K2Ni2O7Si2 (space group P-31m) was studied in PBE+U, where its formation energy per atom equals -2.35 eV/atom.
Co7Mo3Ti3 (space group R3m) (+1.5% biaxial strain parallel to (11-20), zero out-of-plane strain) was studied in MACE-MPA-0 (machine-learned potential), where its E_strained − E_unstrained equals 7.148 meV atom⁻¹ and its average in-plane stress (tensile positive) equals 5.741 GPa.
Within DFT-PBE, VTi2NiSi4 (space group Pm) is found to have a formation energy per atom of -0.46 eV/atom.
CoNiRuSi6 (space group P3m1) (under uniaxial strain of -0.75% in the [0001] direction) was studied in DFT-PBE, where its average transverse strain equals 0.260 %.
Within PBE0, Lu4O12Ti3 (space group R-3) (under biaxial strain of -3% in the (0001) plane) is found to have a calculated band gap of 5.52 eV.
Experimentally, unstrained GaInO4Zn (R-3m) has a band gap of 3.27 eV (powder, optical gap). Within MS2, GaInO4Zn (space group R3m) (+2% biaxial strain parallel to (0001), zero out-of-plane strain) is found to have a calculated minimum vertical band gap of 1.169 eV.
Within rVV10, As2B3GaN2 (space group Pmm2) (lattice fixed to that of GaB3N2P2) is found to have an average nearest-neighbor distance ⟨dNN⟩ of 1.608 angstrom and a mean distance between the As site and its first-shell neighbors of 1.922 angstrom.
AgBr5Li4 (space group I4/mmm) was studied in DFT-PBE, where its formation energy per atom equals -1.36 eV/atom.
Measurements on unstrained InSb (F-43m) find a volume of 34.12 Å³/atom (diffraction). Within DFT-PBEsol, InSb (space group Immm) (under biaxial strain of -0.5% in the (100) plane) is found to have a V/N of 26.2 Å³/atom.
Within WC, S5Ta2 (space group Pbam) (remark: doubtful: it includes the strain energy of another functional's geometry) is found to have a formation energy per atom of -0.66 eV/atom.
CoNi3Si8 (space group Cmmm) (under biaxial strain of +0.5% in the (001) plane) was studied in DFT-PBEsol, where its electronic DOS in a window of about ±0.4 eV centered on the Fermi energy equals 0.201 states/eV per atom, its E_strained − E_unstrained equals 0.633 meV atom⁻¹ and its average in-plane stress (tensile positive) equals 1.588 GPa.
In4PAs3 (space group Cm) was studied in HSE06+D3(BJ), where its calculated minimum vertical band gap equals 0.385 eV.